Calculated properties

At the DFT (PBE) level, TiAl2 [Cmmm] (ε_[001] = +0.75%, uniaxial) shows a lowest q = 0 optical phonon frequency ν_opt (minus sign if imaginary) of 215.8 cm⁻¹. At the r2SCAN+rVV10 level, 51R-SiC [R3m] (+1.5% uniaxial strain along [0001], other dimensions held) shows a CBM effective mass of 0.48 m₀. In the lab, unstrained SiC (α, P63mc) shows an electron mass of 0.6 m_e (averaged effective mass). At the MACE-MPA-0 (machine-learned potential) level, AgMn4O8 [R-3m] (ε_[11-20] = +2.4%, uniaxial) shows an average volume per atom of 14 Å^3/atom. At the DFT (PBE) level, Fe4Co3Pd [P4/mmm] (P4/mmm order with 33% unlike pairs) shows a calculated electronic band gap of 0.0 eV. According to PET-OMat-S (machine-learned potential), InGaPSb [Pmm2] has a G_VRH of 27.28 GPa and an E_Hill of 69.20 GPa. At the GFN1-xTB (tight binding) level, GaAl6P7 [R3m] (+3% axial strain along [1-100] at fixed cross-section) shows a strain energy of 7.257 meV/atom and a uniaxial stress σ (positive in tension) of 3.514 GPa. At the rev-vdW-DF2 level, ordered PbGeS0.5Se0.5Te [Pm] shows an average volume per atom of 29 Å^3/atom. At the rigid-ion Morse (force field) level, Ba2ZrTiO6 [Fm-3m] (started as R3m) shows an average volume per atom of 14 Å^3/atom. According to DFT (PBE), ordered PbS0.25Se0.5Te0.25 [C2/m] (ε_[010] = -1%, uniaxial) has a strain energy of 0.522 meV/atom and a uniaxial stress σ (positive in tension) of -0.547 GPa. According to PET-MAD-S 1.6 (machine-learned potential), CsCl-type AgBr [Pm-3m] has an average volume per atom of 23 Å^3/atom. Experimentally, AgBr (Fm-3m) has a volume of 24.07 Å³/atom (diffraction). According to DFT (PBE), spinel Co2SiO4 ((001) plane strained biaxially by -1.5%) has a ρ of 5.208 g/cm³, a mean nearest-neighbour distance of 1.775 Å, a shortest center-to-vertex distance in the Si coordination polyhedron of 1.655 Å and a longest Si–X distance (X = first-shell neighbor) of 1.655 Å. When unstrained Co2SiO4 (spinel, Fd-3m) is measured, the density is 5.174 g/cm³ (from X-ray cell). According to SevenNet-l3i5 (machine-learned potential), La3AlO6 [Pm] has an average volume per atom of 15 Å^3/atom. At the WC level, PbCd2SSe2 [P-3m1] ((0001) plane strained biaxially by +3.6%) shows a calculated electronic band gap of 0.2 eV. According to CHGNet 0.3.0 (machine-learned potential), Sr2AlVO6 [Fm-3m] has a longitudinal wave speed cL in a polycrystal of 7.072 km/s, a shear sound speed (polycrystalline) of 3.824 km/s and a ΘD (elastic) of 565.7 K. At the rev-vdW-DF2 level, Mn2PCl [P4mm] (remark: doubtful) shows a near-Fermi-level density of states (DOS, window half-width ≈ 0.4 eV) of 0.456 states/eV per atom. According to DFT (PBEsol), layered LiNbO2 ((0001) plane strained biaxially by +1%) has a CBM effective mass of 1.59 m₀. At the rigid-ion Morse (force field) level, ZrGe3O8 [C222] shows an average volume per atom of 11 Å^3/atom. At the PBE+D3(BJ) level, ordered In0.25Ga0.75Se [P3m1] ((0001) plane strained biaxially by -0.5%) (remark: without LO-TO splitting) shows a highest phonon wavenumber at q = 0 (without LO–TO splitting) of 299 cm⁻¹. According to LAK, Ce3HfO8 [P4/mmm] (at 4.5 GPa) (remark: doubtful) has a hole eff. mass (directional harmonic avg.) of 1.500 m₀. According to LDA+U, Ba2TiPbO6 [Amm2] (+3% biaxial strain in the (001) plane) has a CBM effective mass of 0.38 m₀. According to DFT (PBEsol), SnSi2 [Cm] has a calculated electronic band gap of 0.2 eV. At the HSE06 hybrid DFT level, PbBiO2Cl [Cmcm] (+4.5% shear strain between [010] and [001]) shows a calculated electronic band gap of 3.1 eV. In experiments on PbBiO2Cl (Cmcm), the optical gap is 2.45 eV (at an unstated temperature, by diffuse reflectance, on a powder). According to HSE06@PBE, La2WO6 [I-42m] ((001) biaxial strain, ε∥ = +2%, ε⊥ = 0) has a calculated minimum vertical band gap of 6.116 eV. According to PET-MAD-S 1.6+D3(BJ) (machine-learned potential), YIn2GaN4 [Cm] (remark: without LO-TO splitting) has a highest phonon wavenumber at q = 0 (without LO–TO splitting) of 645 cm⁻¹.